[PET-MAD-S 1.6 (machine-learned potential)] monoclinic Al3 Ga1 In2 N6 [Cm], (001)-plane biaxial strain: +1.5%: volume = 12.3 Å³ per atom
[GGA-PBE] orthorhombic Ge2 Ir1 Ni1 [Pmn21]: longest distance from Ir to its first shell of neighbours = 3.047 Å
[GGA-PBE] Ni3Pd [Fm-3m], at 2.5 GPa: computed band gap = 0.00 eV
[PBE+U] Ba3InFeO6 [R-3c]: largest spin moment on one atom = 4.250 μB
[MEAM (force field)] tetragonal Co1 Fe6 Mn1 [I4/mmm]: volume = 11.7 Å³ per atom
[r²SCAN+D3(BJ)] orthorhombic Al2 As3 In4 P3 [Pmm2] (remark: doubtful: it includes the strain energy of another functional's geometry): formation energy = -0.44 eV per atom
[r2SCAN meta-GGA] FeHf2NbO8 [Cmm2]: density = 7.445 g/cm³, mean distance to the nearest neighbour = 2.001 Å, lattice constant a = 6.690 Å, lattice constant b = 6.755 Å, lattice constant c = 6.256 Å, mean distance from the Fe site to its 6 nearest neighbours = 2.040 Å
[SCAN] orthorhombic Ge3 Ir4 Ni2 [Amm2] (remark: doubtful: it includes the strain energy of another functional's geometry): formation energy = -0.08 eV per atom
[PET-MAD-S 1.6 (machine-learned potential)] GeSi7 [Amm2], -0.5% biaxial strain in the (100) plane: energy relative to the unstrained cell = 0.569 meV/atom, mean in-plane stress, positive in tension = -0.912 GPa
[PET-MAD-S 1.6 (machine-learned potential)] trigonal Cu1 In1 Se2 [P3m1], (0001)-plane biaxial strain: +2%: energy relative to the unstrained cell = 6.958 meV/atom, mean in-plane stress, positive in tension = 2.184 GPa
[GFN1-xTB (tight binding)] trigonal S1 Se1 W1 [P3m1], (0001)-plane biaxial strain: +1.6%: mean electron effective mass = 0.65 electron masses
[PBE+D3(BJ)] antifluorite Na2Te: volume = 31.0 Å³ per atom [measured: volume = 32.60 Å³/atom (diffraction)]